When NaMgBO3 (C2/c) is measured, the volume is 10.02 Å³/atom (295 K, diffraction). r²SCAN predicts that NaMgBO3 (C2/c) has a V/N of 9.9 Å³ per atom. r²SCAN+rVV10 gives La₈GeSb₅ (I-4) a V/N of 32.0 Å³ per atom. When NiH6C4O6 (P21/c) is measured, the volume is 9.56 Å³/atom (298 K, diffraction). r²SCAN+rVV10 predicts that NiH6C4O6 (P21/c) has a V/N of 8.5 Å³ per atom. r²SCAN+U gives Fe₁₅O₁₆ (P1) a V/N of 10.7 Å³ per atom. In the lab, NaMnO2 (Pmmn) shows a volume of 10.84 Å³/atom (diffraction). r²SCAN+U predicts that NaMnO2 (Pmmn) has a V/N of 10.8 Å³ per atom. r²SCAN gives KAlTe₂ (I4/mcm) a V/N of 32.7 Å³ per atom. When LaAgNb2O7 (I41/acd) is measured, the volume is 14.63 Å³/atom (diffraction). r²SCAN gives LaAgNb₂O₇ (I-4m2) a V/N of 14.7 Å³ per atom. r²SCAN+rVV10 predicts that GeP2S6 (R3) has a V/N of 21.2 Å³ per atom.